formula; symmetry; case; measured; theory; remark; result
CaLaCuGa; -; (110) film, about 10 Å thick; -; PBEsol; -; electronic DOS in a window of about ±0.2 eV centered on the Fermi energy 0.636 states/eV per atom
ZrNbB2; Amm2; neutral Zr vacancy, 28-atom cell; -; HISS; -; electronic DOS in a window of about ±0.4 eV centered on the Fermi energy 0.294 states/eV per atom
orthorhombic Mg1 Sc1 Zr2; Pmm2, #25; -; -; PBEsol; -; mean atomic volume 22.4 Å^3/atom
Ta5Pd; P4/mmm; neutral He interstitial, 24-atom cell; -; PBEsol; -; electronic DOS in a window of about ±0.4 eV centered on the Fermi energy 0.888 states/eV per atom
monoclinic ordered Ta₀.₁₂₅Nb₀.₈₇₅As₀.₁₂₅P₀.₈₇₅; P2, #3; neutral As-on-P antisite (site 3 of 5), periodic cell with 32 atoms; -; HSE03; -; electronic DOS in a window of about ±0.4 eV centered on the Fermi energy 0.172 states/eV per atom
monoclinic Au4 In2 Sb1; P2₁/m, #11; neutral In vacancy defect (6-fold site), periodic cell with 28 atoms; -; r²SCAN; -; electronic DOS in a window of about ±0.4 eV centered on the Fermi energy 0.363 states/eV per atom
La3RhIn4; Im-3m; -; -; LDA+SOC; -; electronic DOS in a window of about ±0.4 eV centered on the Fermi energy 1.119 states/eV per atom
tetragonal Rh3 Sn1; I4/mmm, #139; (100) slab, 5.9 Å thick layer; -; r²SCAN; -; γ_surf 1.82 J/m^2
tetragonal F1 P1 Ra1 Zn1; P4/nmm, #129; (101) slab, 7.6 Å thick layer; -; HSEsol+SOC; doubtful: it includes the strain energy of another functional's geometry; γ_surf 0.60 J/m^2
Fe3Sn; P63/mmc; -; ordered moment = 2.2 μB (for Fe, saturation magnetisation); PBEsol; -; "electronic DOS in a window of about ±0.4 eV centered on the Fermi energy 0.774 states/eV per atom; spin polarisation near the Fermi level -23.62 %; highest spin magnetic moment among all atomic sites 2.246 Bohr magnetons"
triclinic B1 K2 Li1 O3; P1, #1; P incorporated on the O sublattice (site 3 of 3), 1-in-18 replacement; -; HSE06; -; energy of substitution 5.70 eV
shandite-type Rh₃In₂S₂; -; -; -; PBEsol; -; mean atomic volume 17.4 Å^3/atom